chalcopyrite magnesium silicon nitride (I-42d), +3% strain applied along the [110] axis; LDA (VWN); theoretical band-gap energy: 3.5 eV; vs experiment: unstrained MgSiN2 (Pna21): band gap 5.6 eV (X-ray emission and absorption)
SnGe2SiO8 (Immm); PBE0@PBE; theoretical band-gap energy: 4.6 eV
PtSSe, sheet; DFT (r2SCAN); theoretical band-gap energy: 0.0 eV
Al6PAs3Sb2 (Cm), at 8 gigapascals; HSE06@PBE; theoretical band-gap energy: 1.1 eV
strontium aluminum niobate (P4/mmm), -3% biaxial strain parallel to (100), zero out-of-plane strain; DFT-LDA; theoretical band-gap energy: 0.3 eV
1T-titanium diselenide (P-3m1), at 3 gigapascals; rev-vdW-DF2; theoretical band-gap energy: 0.0 eV; vs experiment: TiSe2 (P-3m1) at ambient pressure: band gap 0.07 eV
Sr2TiSnO6 (Fm-3m); DFT (PBEsol); theoretical band-gap energy: 3.2 eV
BaFe2S3 (Cmcm), +4.5% [100]/[001] shear strain; DFT (PBEsol); theoretical band-gap energy: 0.0 eV; vs experiment: unstrained BaFe2S3 (Cmcm): band gap 0.16 eV (Arrhenius fit of resistivity)